Computed values

cubic perovskite LaAlO<sub>3</sub>, -1.6% uniaxial strain along [111] by HSE06@PBE => theoretical smallest valence-to-conduction band gap at the same k-point 5.232 eV; vs observed: unstrained LaAlO3 (perovskite, R-3c): band gap 5.6 eV
ZnSiO<sub>3</sub> in C2/m, -2.4% biaxial strain in the (010) plane, other dimensions held by PBE => average in-plane stress (tensile positive) -11.46 GPa
CrNi<sub>3</sub> in R-3m, -3.6% biaxial strain in the (0001) plane by PBEsol => density of states N(E) averaged over approximately E<sub>F</sub> ± 0.2 eV 1.414 states/eV per atom, average Fermi velocity 2.649 10⁵ m/s, spin polarization ratio near the Fermi energy -28.10 %, maximum site-projected spin moment 0.355 μ_B
BiNbSe4 in Cmmm by AM05 => N(E<sub>F</sub>) 0.248 states/eV per atom
ZrAl2 in Fd-3m by PBE (remark: doubtful: differences from other cells or methods may come from unequal k-meshes, smearings or other settings) => Voigt–Reuss–Hill shear modulus 91.63 GPa, Young's modulus E in the Hill approximation 216.8 GPa, stiffness matrix element C11 242.7 GPa, stiffness matrix element C12 49.50 GPa, stiffness matrix element C44 88.47 GPa, Poisson's ratio (Voigt–Reuss–Hill average) 0.183
Sn<sub>3</sub>Si<sub>2</sub>Ge<sub>5</sub> in R3m, +1.6% uniaxial strain along [0001] by GFN1-xTB (tight binding) => strain-induced change in total energy 1.937 meV/atom, axial stress under uniaxial loading (tensile positive) 1.444 GPa
PbSi<sub>3</sub>C<sub>2</sub>Ge<sub>2</sub> in P3m1, at 4 GPa by r2SCAN (remark: doubtful: the k-mesh, or the interpolation on it, may be too coarse) => density of states N(E) averaged over approximately E<sub>F</sub> ± 0.2 eV 0.159 states/eV per atom
Zr<sub>4</sub>SiGe<sub>3</sub> in Pmm2 by PBEsol => enthalpy of formation -0.59 eV/atom
WSSe, isolated sheet, +0.75% biaxial strain in its plane by MACE-MPA-0 (machine-learned potential) => lowest optical phonon frequency at Γ (imaginary shown as negative) 175.1 cm⁻¹
LaZn<sub>3</sub>Si<sub>2</sub> in P6/mmm, started as P63/mcm by rev-vdW-DF2 (remark: doubtful: it includes the strain energy of another functional's geometry) => enthalpy of formation -0.18 eV/atom
GeCdZn<sub>4</sub>O<sub>6</sub> in R3 by LDA => reciprocal of the direction-averaged inverse hole effective mass 0.951 m_e
bcc Ta, +0.8% uniaxial strain along [110] by BLYP => mean atomic volume 18.8 Å3/atom; vs observed: unstrained Ta (Im-3m): volume 18.06 Å³/atom (diffraction)